First-principles data

Mg₂AsN₃ (Cmc2₁) by r²SCAN+D4 → electron effective mass m* 0.29 m_e
VS (Cm), on the lattice of NbS by DFT-LDA → D(E) averaged from about 0.2 eV below to about 0.2 eV above EF 1.011 states/eV per atom, mean Fermi speed 1.363 10⁵ m/s, maximum spin magnetic moment on a single atom 0.045 μ_B
C₅N₄ (R3c), 0.5 GPa by rVV10 (remark: without LO-TO splitting) → highest Γ-point phonon frequency 2287 cm^-1
RuWCN (Pmn2₁) by r2SCAN meta-GGA → average volume per atom 10.3 Å³/atom
CdNiOS (P4/nmm) by MACE-MPA-0 (machine-learned potential) (remark: without LO-TO splitting) → highest Γ-point phonon frequency 546 cm^-1
NiAs-type TiAs, 8 GPa by DFT (PBEsol) → electron-phonon resistivity at 300 K 35.7 μΩ cm
Hf-Ta-In compound HfTaIn₄ (P4/mmm), biaxial ε∥ = -1%, (001) plane by r2SCAN meta-GGA → strain component in the direction normal to (001) 0.513 %
titanium aluminum nitride Ti₂AlN (R3̄m) by HSEsol → D(E) averaged from about 0.2 eV below to about 0.2 eV above EF 0.317 states/eV per atom, mean Fermi speed 4.194 10⁵ m/s
Zr-Ag compound Zr₃Ag (Pm3̄n) by PET-OMAD-S (machine-learned potential) → enthalpy of formation -0.04 eV atom⁻¹
α-quartz SiO2 (P3221), -1% biaxial strain in the (0001) plane by DFT-LDA → calculated band-gap energy 5.81 eV; vs experimental value: unstrained SiO2 (quartz, P3121): band gap = 9.0 eV (approximate)
W-Ag compound W₅Ag (Cmmm), biaxial ε∥ = +1%, (001) plane by DFT (PBEsol) (remark: without LO-TO splitting) → highest Γ-point phonon frequency 203 cm^-1
indium gallium arsenide InGa₃As₄ (Pm) by HSE06 hybrid DFT → calculated band-gap energy 0.79 eV; vs experimental value: In0.25Ga0.75As (alloy, F-43m): band gap = 1.18 eV (film, strained on GaAs, optical measurement)
TeS (P1) by RPA@r²SCAN (remark: doubtful: it includes the strain energy of another functional's geometry) → enthalpy of formation -0.01 eV atom⁻¹
Ba₄PI₄Br (C2/m), biaxial ε∥ = +1.6%, (100) plane by r2SCAN meta-GGA (remark: without LO-TO splitting) → highest Γ-point phonon frequency 202 cm^-1
MnPd5 (Cmmm) by PBEsol+SOC → net magnetic moment μ 0.83 μ_B/atom
Al-Sc-Zn compound Al₂ScZn (F4̄3m), using the Mg₂ScZn cell parameters by DFT (PBEsol) (remark: doubtful) → D(E) averaged from about 0.2 eV below to about 0.2 eV above EF 0.761 states/eV per atom, mean Fermi speed 5.753 10⁵ m/s
indium antimonide InSb (I4/m) by r2SCAN meta-GGA → D(E) averaged from about 0.2 eV below to about 0.2 eV above EF 0.472 states/eV per atom
magnesium scandium nitride MgSc₂N (R3̄m) by HSE06 hybrid DFT → D(E) averaged from about 0.2 eV below to about 0.2 eV above EF 0.485 states/eV per atom, mean Fermi speed 3.428 10⁵ m/s, Voigt–Reuss–Hill shear modulus 57.81 GPa, polycrystalline Young's modulus (Hill) 140.9 GPa, stiffness matrix element C11 201.9 GPa, stiffness matrix element C12 49.63 GPa
Ba-Mg-Au-Zn compound BaMgAu₂Zn (F222) by DFT (PBEsol) → average volume per atom 23.1 Å³/atom
barium strontium iron oxide BaSrFe₂O₆ (Fm3̄m) by SCAN+rVV10 → D(E) averaged from about 0.4 eV below to about 0.4 eV above EF 0.171 states/eV per atom, spin polarization ratio near the Fermi energy 15.45 %, maximum spin magnetic moment on a single atom 3.405 μ_B, mixing energy relative to BaFeO₃ and SrFeO₃ in the Pm3̄m structure 10.88 meV/atom
gold tin germanide Au₁₀SnGe (P1̄) by HSE06 hybrid DFT → average volume per atom 18.1 Å³/atom
Ti-Pt compound TiPt₃ (I4/mmm), using the TiAl₃ cell parameters by HSE06 hybrid DFT → D(E) averaged from about 0.2 eV below to about 0.2 eV above EF 0.383 states/eV per atom, mean Fermi speed 5.600 10⁵ m/s
Cu2MoBr6 (R-3) by PBEsol+DMFT → largest long-lived d-shell local moment in the paramagnetic state 2.286 μ_B, instantaneous d-shell moment (maximum over sites) 2.701 μ_B
Ir4Ni (R-3m), -3% biaxial strain in the (0001) plane by r2SCAN meta-GGA → D(E) averaged from about 0.2 eV below to about 0.2 eV above EF 1.083 states/eV per atom, energy difference ΔE with respect to the unstrained lattice 64.73 meV/atom, average in-plane stress (tensile positive) -27.29 GPa
RbNbS3 (Amm2) by DFT (PBEsol) → bulk modulus K 42 GPa
Ge₆SiO₈ (F4̄3m) by HSE06+BSE → electron–hole binding energy of the lowest direct excitonic state 0.569 eV, 589 nm reflectivity 14.73 %, real refractive index (589 nm) 2.245
Na₂SrSbF (P4/mmm), using the Na₂SrBiF cell parameters by HSE06 hybrid DFT → calculated band-gap energy 1.42 eV
SrCoO₆Br (P312) by DFT (PBEsol) (remark: doubtful) → electron effective mass m* 1.67 m_e
GaAl₃P₃N (Pmm2) by DD-r²SCANH → calculated direct gap Eg,dir 1.909 eV
barium strontium sulfide BaSr₃S₄ (P4/mmm) by DFT (PBEsol) (remark: without LO-TO splitting) → highest Γ-point phonon frequency 252 cm^-1
zircon-type ScVO₄, 6 GPa by HSE06 hybrid DFT → calculated band-gap energy 4.21 eV; vs experimental value: ScVO4 (I41/amd) at ambient pressure: optical gap = 3.49 eV (77 K, lowest band of the luminescence excitation spectrum)
chromium silver selenide CrAg₃Se₄ (P4̄3m) by HSE06 hybrid DFT (remark: doubtful: the cell isn't fully relaxed) → lowest zone-center optical phonon frequency (negative if imaginary) 23.73 cm^-1